DFT results

We ran PBEsol on rhombohedral LaPdCuZn (space group R3m, rhombohedral) (biaxially strained by -3.6% in the (11$\bar{2}$0) plane) (remark: without LO-TO splitting) and found that its top zone-centre optical mode is 228 cm^-1.
We ran r2SCAN on cubic Mg$_{3}$Cd (space group Fm$\bar{3}$m, cubic) (in the unit cell of Mg$_{3}$Nd) (remark: without LO-TO splitting) and found that its top zone-centre optical mode is 176 cm^-1.
We ran LDA on rhombohedral barium lead oxide (space group R3m, rhombohedral) (remark: without LO-TO splitting) and found that its top zone-centre optical mode is 594 cm^-1.
When tetragonal In$_{4}$Sn$_{2}$TeS (space group I$\bar{4}$, tetragonal) is calculated with PET-MAD-S 1.6 (machine-learned potential) (remark: without LO-TO splitting), the top zone-centre optical mode is 218 cm^-1.
When rhombohedral InGa$_{6}$As$_{7}$ (space group R3m, rhombohedral) is calculated with PBEsol (remark: without LO-TO splitting), the top zone-centre optical mode is 273 cm^-1.
When orthorhombic NbNiIrPt (space group Pmmm, orthorhombic) is calculated with HSE06 (remark: without LO-TO splitting), the top zone-centre optical mode is 202 cm^-1.
We ran PET-OMAD-S (machine-learned potential) on orthorhombic Hf$_{3}$VN$_{4}$ (space group Pmm2, orthorhombic) (remark: without LO-TO splitting) and found that its top zone-centre optical mode is 678 cm^-1.
We ran HSE06 on rhombohedral RbCrF$_{6}$ (space group R$\bar{3}$, rhombohedral) (remark: without LO-TO splitting) and found that its top zone-centre optical mode is 681 cm^-1.
We ran rVV10+SOC on fluorite-type PtAl2 (space group Fm-3m) (+2.4% uniaxial strain along [111]) (remark: without LO-TO splitting) and found that its top zone-centre optical mode is 272 cm^-1.
When Ti2AlN (space group P63/mmc) (-1% biaxial strain in the (0001) plane) is calculated with CHGNet 0.3.0 (machine-learned potential) (remark: without LO-TO splitting), the top zone-centre optical mode is 533 cm^-1.
We ran MEAM (force field) on Co3Ni (space group Pm-3m) (remark: without LO-TO splitting) and found that its top zone-centre optical mode is 280 cm^-1.
When tetragonal VSbO$_{5}$ (space group P4/nmm, tetragonal) is calculated with PBEsol+U+D3(BJ)-ATM (remark: doubtful: it relaxed to a cell whose proportions differ from the given one's by over 8%; without LO-TO splitting), the top zone-centre optical mode is 951 cm^-1.
When tetragonal TaVFe$_{4}$Ga$_{2}$ (space group I4/mmm, tetragonal) is calculated with PBEsol (remark: without LO-TO splitting), the top zone-centre optical mode is 313 cm^-1.
We ran AM05 on MgMoN2 (space group P63/mmc) (+1% uniaxial strain along [0001]) (remark: without LO-TO splitting) and found that its top zone-centre optical mode is 775 cm^-1.
We ran r2SCAN on trigonal HgBe$_{3}$Se$_{3}$Te (space group P3m1, trigonal) (remark: without LO-TO splitting) and found that its top zone-centre optical mode is 528 cm^-1.
We ran PBEsol on trigonal K$_{6}$O$_{2}$S (space group P$\bar{3}$1m, trigonal) (remark: without LO-TO splitting) and found that its top zone-centre optical mode is 293 cm^-1.
We ran PET-OMAD-S+D3(BJ) (machine-learned potential) on monoclinic BiSbSTe$_{2}$ (space group Cm, monoclinic) (remark: without LO-TO splitting) and found that its top zone-centre optical mode is 222 cm^-1.
We ran r2SCAN on tetragonal TaGeP (space group P4/nmm, tetragonal) (remark: without LO-TO splitting) and found that its top zone-centre optical mode is 360 cm^-1.
When hexagonal Sb2Te (space group P-3m1) is calculated with r²SCAN+D3(BJ) (remark: without LO-TO splitting), the top zone-centre optical mode is 176 cm^-1. As measured, Sb2Te (P-3m1) has a highest zone-centre phonon of 162 cm⁻¹ (film, Raman at room temperature).
We ran r2SCAN on orthorhombic PtNi$_{5}$ (space group Cmmm, orthorhombic) (remark: without LO-TO splitting) and found that its top zone-centre optical mode is 273 cm^-1.
We ran PBEsol on cubic HfNiBi (space group F$\bar{4}$3m, cubic) (biaxially strained by -3% in the (110) plane) (remark: without LO-TO splitting) and found that its top zone-centre optical mode is 220 cm^-1.
When tetragonal Ta$_{4}$CoSi (space group I422, tetragonal) (-0.8% strain applied along the [110] axis) is calculated with r2SCAN (remark: without LO-TO splitting), the top zone-centre optical mode is 439 cm^-1.
We ran r2SCAN on monoclinic B$_{3}$PAsSb (space group Cm, monoclinic) (remark: without LO-TO splitting) and found that its top zone-centre optical mode is 759 cm^-1.
When stannite-type Cu$_{2}$HgSnSe$_{4}$ is calculated with PBEsol (remark: without LO-TO splitting), the top zone-centre optical mode is 224 cm^-1.